Formula & Space group & Case & Method & Remark & Result & experimental value \\
\hline
InS & - & nanosheet, -1.6% uniaxial strain in its plane, at right angles to a shortest lattice vector & PBE+D2 & doubtful & hole mass (harmonic mean over directions) 4.112 m_e & - \\
Bi2CdS4 & I-42d & - & DFT-HSE06 & - & calculated band gap 1.5 eV & - \\
orthorhombic In2GaAl2As5 & #44 & - & DFT-PBEsol & - & mean electron effective mass 0.04 electron masses & - \\
orthorhombic ordered Ta0.5Nb0.5 & #65 & +2.25% shear strain between [010] and [001] & DFT-r2SCAN & - & density of states within about 0.2 eV of the Fermi level 1.345 states/eV per atom; mean Fermi velocity 5.505 10⁵ m/s; energy relative to the unstrained cell 1.644 meV/atom; shear stress 1.356 GPa & - \\
trigonal Bi5SbS6 & #156 & - & DFT (LDA) & - & density of states within about 0.4 eV of the Fermi level 0.136 states/eV per atom & - \\
tetragonal ZrGeSi2O8 & #82 & +1.5% biaxial strain in the (001) plane & HSE06@PBE & - & calculated band gap 3.8 eV & - \\
hexagonal MoCu & #187 & - & DFT (LDA) & - & formation energy 0.3 eV per atom & - \\
cubic Mg3Sb2 & #224 & - & DFT (LDA) & - & volume 28 Å³ per atom & Mg3Sb2 (P-3m1): volume = 26.18 Å³/atom (diffraction) \\
trigonal InAlAsSb & #156 & -1% uniaxial strain along [11-20] & DFT (LDA) & - & lattice constant a 4.263 Å; lattice constant c 7.094 Å; density 5.067 g/cm³; mean distance to the nearest neighbour 2.586 Å; shortest distance from As to its first shell of neighbours 2.540 Å; longest distance from As to its first shell of neighbours 2.615 Å & - \\
rhombohedral MgCr4Te8 & #166 & - & MACE-MPA-0 (machine-learned potential) & - & formation energy -0.3 eV per atom & - \\
tetragonal BiOBr & - & - & RPBE+D3 & - & elastic constant C33 30.24 GPa; elastic constant C44 15.62 GPa; Poisson's ratio (Hill average) 0.255 & - \\
orthorhombic ordered W0.375Mo0.625N & #25 & Pmm2 order with 56% unlike pairs & DFT (LDA) & - & transverse speed of sound in a polycrystal 4.420 km/s; elastic Debye temperature 685.5 K & - \\